Calculated properties

4H-copper, under uniaxial strain of +0.5% in the [11-20] direction by GFN1-xTB (tight binding) -> volume 14.0 Å³/atom; vs expt.: unstrained Cu (Fm-3m): volume 11.50 Å³/atom (diffraction)